Computed values

1. O4RuTi (P-421m), +1% biaxial strain in the (100) plane: MACE-MPA-0 (machine-learned potential) E(ε) − E(0) 1.151 meV/atom, average of the two in-plane principal stresses (tension taken as positive) 1.705 GPa
2. zircon-type CeO4V, +1.6% biaxial strain in the (100) plane: DFT (PBE) maximum spin magnetic moment on a single atom 0.798 Bohr magnetons, E(ε) − E(0) 5.539 meV/atom, average of the two in-plane principal stresses (tension taken as positive) 3.916 GPa
3. AgAl (P-6m2), +0.8% biaxial strain in the (0001) plane: DFT (PBEsol) cell parameter a 2.955 Å, c 4.326 Å, calculated density 6.844 g/cc, avg. NN distance rNN 2.755 Å, shortest Ag nearest-neighbour distance 2.755 Å, distance from Ag to its farthest first-shell neighbor 2.955 Å
4. C4MoW3 (Imm2), -1.5% uniaxial strain along [100]: optB88-vdW average DOS within approximately ±0.2 eV of the Fermi level 0.154 states/eV per atom
5. FeMoPBi (P3m1): WC net spin moment 0.34 μB/atom
6. Fe7Mn (Cmmm): DFT (PBE) calculated density 8.192 g/cc, avg. NN distance rNN 2.442 Å, cell parameter a 2.818 Å, b-axis lattice constant 3.993 Å, c 16.06 Å, mean bond length between the Mn site and its 8 nearest neighbours 2.441 Å
7. CoFe6Pt (P4/mmm), -1% uniaxial strain along [110]: DFT (PBE) cell parameter a 4.098 Å, c 5.854 Å, calculated density 9.953 g/cc, avg. NN distance rNN 2.496 Å, shortest Co nearest-neighbour distance 2.474 Å, distance from Co to its farthest first-shell neighbor 2.474 Å
8. AlInS3 (P63/mmc): PBE+D3(BJ) hole effective mass (harmonic mean over directions) 0.712 mₑ, isotropic shear modulus μ (Hill approximation) 32.64 GPa, isotropic Young's modulus in the Voigt–Reuss–Hill (VRH) scheme 86.68 GPa, C11 118.5 GPa, C12 82.32 GPa
9. ScAlO3 (R32), +1.5% biaxial strain in the (10-10) plane, other dimensions held: HSE06 hybrid DFT (remark: doubtful: the step to a band edge, which was taken from another method's bands, may not hold here) calculated bandgap 6.26 eV
10. B4C2Sn (R3m): rev-vdW-DF2 formation energy per atom 0.78 eV per atom
11. ferroelectric LiNbO3 (R3c), -0.75% biaxial strain in the (0001) plane: MACE-MPA-0 (machine-learned potential) E(ε) − E(0) 0.806 meV/atom, average of the two in-plane principal stresses (tension taken as positive) -1.554 GPa
12. AlGaP2Se8 (C2): PBEsol0 calculated bandgap 2.43 eV
13. F4MgZn (Cmmm), -2.25% biaxial strain in the (001) plane, other dimensions held: DFT-LDA (remark: doubtful) average of the two in-plane principal stresses (tension taken as positive) -6.789 GPa
14. cubic perovskite GeO3Ti: GW (G0W0 from PBE) (remark: doubtful: the step to a band edge, which was taken from another method's bands, may not hold here) calculated bandgap 3.08 eV
15. KLaO6Zr2 (I-42m), -3.6% biaxial strain in the (001) plane: DFT (PBEsol) volume 13.1 Å³ per atom
16. Cd4S3Se (Pm): r2SCAN meta-GGA calculated density 4.932 g/cc, avg. NN distance rNN 2.559 Å, cell parameter a 6.851 Å, b-axis lattice constant 4.210 Å, c 7.294 Å, lattice angle β of the conventional cell 90.03 deg
17. Ag3Rh3Sb2 (P4mm), on the lattice of Co3Ag3Sb2: DFT (PBEsol) average DOS within approximately ±0.2 eV of the Fermi level 0.542 states/eV per atom
18. MgS (P63mc): r2SCAN meta-GGA calculated Eg (direct) 4.144 eV
19. TiMoN2 (P-3m1), on the lattice of ZrMoN2: DFT (PBEsol) avg. NN distance rNN 2.222 Å, mean bond length between the Ti site and its 6 nearest neighbours 2.212 Å
20. InGa2P3 (I-4m2), +2.25% biaxial strain in the (110) plane: PET-OMat-S (machine-learned potential) volume 23.2 Å³ per atom
21. NbSe8Ta (P422), +0.8% biaxial strain in the (001) plane: DFT (PBE) strain perpendicular to the (001) plane -0.167 %
22. GaSb2Tl (P4/mmm): DFT (PBE) (remark: doubtful: the k-mesh, or the interpolation on it, may be too coarse) average DOS within approximately ±0.2 eV of the Fermi level 0.410 states/eV per atom, average electron speed at the Fermi level 7.376 10⁵ m/s
23. GaSbSe3, two-dimensional crystal: AM05 (remark: doubtful: it includes the strain energy of another functional's geometry) formation energy per atom -0.34 eV per atom
24. Li4NiF7 (F-43m): SevenNet-0 (machine-learned potential) longitudinal wave velocity of the polycrystalline aggregate 4.988 km/s, aggregate shear-wave velocity VS 2.152 km/s, Debye temperature ΘD from the average sound velocity 311.1 K
25. CoF6Ti (Fm-3m): DFT (PBEsol) (remark: not the ground state) net spin moment 0.38 μB/atom
26. Fe4GdP12 (Im-3): PBE+U maximum spin magnetic moment on a single atom 6.880 Bohr magnetons
27. InAlSb2 (R3m): DFT (PBE) (remark: doubtful: it includes the strain energy of another functional's geometry) relative total energy (F-43m phase taken as zero) 0.13 meV/atom
28. cubic AsIn (F-43m), -3% biaxial strain in the (001) plane, other dimensions held: DFT (PBEsol) (remark: doubtful: the smearing may have much effect on the result; without LO-TO splitting) highest Γ-point phonon frequency 227 cm-1; vs measured: unstrained AsIn (F-43m): highest zone-centre phonon 215 cm⁻¹ (polycrystal, far-infrared reflectivity)
29. NaMgF3 (Pnma), +0.75% biaxial strain in the (001) plane: r2SCAN meta-GGA low-frequency dielectric constant 6.9
30. CO8Si3 (C2): DFT (PBEsol) volume 11.7 Å³ per atom
31. Al3GaIn2P6 (Cm): GFN1-xTB (tight binding) lowest ω_opt(Γ) (< 0 if imaginary) 53.53 cm-1
32. GaSb-I: DFT-LDA volume 27.8 Å³ per atom